Computed values

Task: estimate the HSE06 hybrid DFT result for Sc₂YLaO₆ (Pmn2₁, no. 31).
Answer: computed smallest direct gap 6.118 eV

Q: What does HSE06 hybrid DFT give for the (100) facet of Ga₃NPAs (Imm2, no. 44) (slab thickness = 5.5 Å)?
A: The computed smallest direct gap is 0.633 eV.

As measured, bulk AsP (alloy, Cmce) has a band gap of 0.23 eV (FTIR absorption).
Q: What does HSE06+D3(BJ) give for a sheet of AsP (P3m1, no. 156) (number of layers: 4)?
A: The computed smallest direct gap is 1.503 eV.

Task: estimate the HSE06 hybrid DFT result for the (110) facet of Pb₄SSe₂Te (P4/mmm, no. 123) (slab thickness = 6.2 Å).
Answer: computed smallest direct gap 1.507 eV

Q: What does HSEsol give for a (100) film of MgK₂GeSe₄ (approximately 12 Å thick, indexed in the unit cell of the ordered structure)?
A: The computed smallest direct gap is 3.034 eV.

Task: estimate the HLE17 result for the (11-20) facet of NaF₃ (R-3m, no. 166) (slab thickness = 5.6 Å).
Answer: computed smallest direct gap 2.462 eV

Task: estimate the DFT (PBEsol) result for the (11-20) surface of Cd3Zn2S2Se3 (R3m) (8.2 Å film).
Answer: computed smallest direct gap 1.652 eV

Q: What does HISS give for the (010) facet of α-LiN₃ (slab thickness = 8.2 Å)?
A: The computed smallest direct gap is 5.723 eV.

Experimentally, bulk Ta2SrO6 (orthorhombic, Pnma) has a band gap of 4.4 eV.
Q: What does HLE17 give for the (010) facet of Ta₂SrO₆ (C2/m, no. 12) (slab thickness = 7.7 Å)?
A: The computed smallest direct gap is 4.175 eV.

Task: estimate the HISS+SOC result for the (100) facet of HgPb₂F₆ (Immm, no. 71) (slab thickness = 8.2 Å).
Answer: computed smallest direct gap 5.040 eV

Q: What does HISS give for a sheet of AsSeCl (P63mc) (2 layers)?
A: The computed smallest direct gap is 1.523 eV.

Q: What does mTASK give for the (001) facet of TlCsF₂ (C2/m, no. 12) (slab thickness = 10.8 Å) (remark: doubtful)?
A: The computed smallest direct gap is 5.920 eV.

Task: estimate the DFT (PBEsol) result for the (10-11) facet of delta-phase Zr₃Y₄O₁₂ (slab thickness = 9.6 Å).
Answer: computed smallest direct gap 3.719 eV

Q: What does HSE06 hybrid DFT give for Cs3GaF6 (R-3)?
A: The computed smallest direct gap is 8.211 eV.

Q: What does HSEsol give for the (010) facet of cobaltite (CoAsS) (slab thickness = 11.0 Å)?
A: The computed smallest direct gap is 1.038 eV.

Q: What does DFT-LDA give for the (110) facet of Al₂NP (Pmc2₁, no. 26) (slab thickness = 9.0 Å)?
A: The computed smallest direct gap is 1.796 eV.